Compound  Space group  System  Method  Remark  Result  measured
TiSi  P4/mmm  -  r2SCAN meta-GGA  without LO-TO splitting  highest-frequency Γ mode without LO–TO splitting 367 cm-1  -
Cs6Te2SeS  P3  -  DFT (PBEsol)  -  elastic constant C13 9.93 GPa; elastic constant C33 19.22 GPa; elastic constant C44 8.35 GPa; Poisson's ratio (Voigt–Reuss–Hill average) 0.297; speed of sound (longitudinal, polycrystalline) 2.273 km/s; aggregate shear-wave velocity VS 1.221 km/s  -
PtNiSe₄  P2/m  -  PBEsol+DMFT  -  calculated Eg 0.00 eV  -
RhPdCuAl  F-43m  under an applied pressure of 12 GPa  r2SCAN meta-GGA  -  cell length a 5.850 angstrom; density 9.948 g/cc; average nearest-neighbor distance 2.533 angstrom; shortest center-to-vertex distance in the Cu coordination polyhedron 2.533 angstrom; longest center-to-vertex distance in the Cu coordination polyhedron 2.533 angstrom; volume strain εV -5.247 %  -
HfMo₂NbN₄  Pmm2  -  HSE12+SOC  -  calculated Eg 0.00 eV  -
K₆Cu₂IBr₃  C2  -  r2SCAN meta-GGA  doubtful  hole effective mass (harmonic mean over directions) 2.209 m_0  -
Zr₃NiO  Cmcm  +1.5% (010) biaxial strain  PBEsol+DMFT  -  calculated Eg 0.00 eV  -
Co4NiPtGa6  I4/mmm  -  SevenNet-0 (machine-learned potential)  doubtful: it relaxed to a cell whose proportions differ from the given one's by over 8%  incompressibility 160 GPa  -
CaLaAl2Si2  C2/m  -  r2SCAN meta-GGA  -  calculated Eg 0.00 eV  -
Ta₃NbV₄Al₄  Pmm2  -  r2SCAN meta-GGA  -  electronic DOS in a window of about ±0.4 eV centered on the Fermi energy 0.776 states/eV per atom; highest Γ-point phonon frequency of the simulation cell 530.3 cm-1; ΔH_mix relative to TaVAl (Imma) and NbVAl (Imma) 0.901 meV/atom  -
CaYAgGa  F-43m  -  PET-MAD-S 1.6 (machine-learned potential)  without LO-TO splitting  highest-frequency Γ mode without LO–TO splitting 192 cm-1  -
CdZn₃Se₄  P-4m2  +1.5% biaxial strain in (110), no Poisson relaxation  HSE06 hybrid DFT  -  calculated Eg 1.86 eV  CdZn3Se4 (alloy, F-43m): band gap = 2.46 eV (film, 15 K, photoluminescence)
HfTeF₂  R3m  -  r2SCAN meta-GGA  -  lowest ω_opt(Γ) (< 0 if imaginary) 125.0 cm-1  -
Li₂InAlSeS₃  P1  -0.8% (001) biaxial strain  HSE06 hybrid DFT  -  calculated Eg 3.77 eV  -
Zn₄S₂SeTe  Amm2  -  r2SCAN meta-GGA  -  mean atomic volume 22.5 Å3/atom  -
Ga₂Sc₂AlN₅  R3m  -  DFT (PBEsol)  -  lowest ω_opt(Γ) (< 0 if imaginary) 101.0 cm-1; relative permittivity εr (electronic contribution, averaged over directions) 9.097; orientationally averaged refractive index in the long-wavelength limit 3.016  -